First-principles data

formula; symmetry; case; experiment; functional; remark; result
trigonal Mo2W; P-3m1, No. 164; (0001) biaxial strain, ε = +1%; -; DFT (r2SCAN); -; strain normal to the (0001) plane -0.831 %
cubic FeSrO3; Pm-3m, No. 221; constrained to the BaFeO3 lattice; unstrained FeSrO3 (Pm-3m): saturation moment per atom 0.7 μB (in a saturating field, 4 K, pulsed-field magnetization along [111]); DFT-PBEsol; -; magnetic moment 0.70 μB per atom
cubic NbAs2; Pa-3, No. 205; -; NbAs2 (C2/m): band gap 0 eV (a metal, no gap); BLYP; -; calculated band gap 0.00 eV
SnTiO3; Imma; -; -; DFT (r2SCAN); doubtful; hole mass (harmonic mean over directions) 0.383 m_e
trigonal Bi3AlIn2; P3m1, No. 156; -; -; PET-MAD-S 1.6 (machine-learned potential); -; volume 36.2 Å³ per atom
HfSeO; -; atomically thin sheet, under an in-plane biaxial strain of +0.5%; -; HSE06@PBE; -; calculated smallest direct gap 2.737 eV
monoclinic ordered In0.5Ga0.5N; Cm, No. 8; uniaxially strained by +1.5% along [001]; -; DFT-PBEsol; -; "lattice constant a 5.802 Å; lattice constant b 10.04 Å; lattice constant c 5.511 Å; density 6.598 g/cm³; mean distance to the nearest neighbour 2.001 Å; shortest distance from N to its first shell of neighbours 1.931 Å"
tetragonal Pd3As; I-4, No. 82; (001) biaxial strain, ε = +2%; -; DFT (r2SCAN); -; calculated band gap 0.00 eV
HfZrTi2O8; Pmm2; -; -; DFT (r2SCAN); -; calculated smallest direct gap 2.630 eV
rhombohedral ordered Cd0.5Zn0.5Se; R3m, No. 160; (0001) biaxial strain, ε = +2%; -; PET-OMAD-S+D3(BJ) (machine-learned potential); without LO-TO splitting; highest zone-center phonon 218 cm⁻¹
trigonal AlAgTe2; P-3m1, No. 164; -; -; DFT-PBEsol; -; "density of states within about 0.2 eV of the Fermi level 0.176 states/eV per atom; mean Fermi velocity 4.905 10⁵ m/s"
trigonal PbGe2SnTe5; P3m1, No. 156; (0001) biaxial strain, ε = +2%; -; rev-vdW-DF2; -; "lattice constant a 4.359 Å; lattice constant c 16.77 Å; density 6.672 g/cm³; mean distance to the nearest neighbour 2.988 Å; shortest distance from Pb to its first shell of neighbours 3.058 Å; longest distance from Pb to its first shell of neighbours 3.058 Å"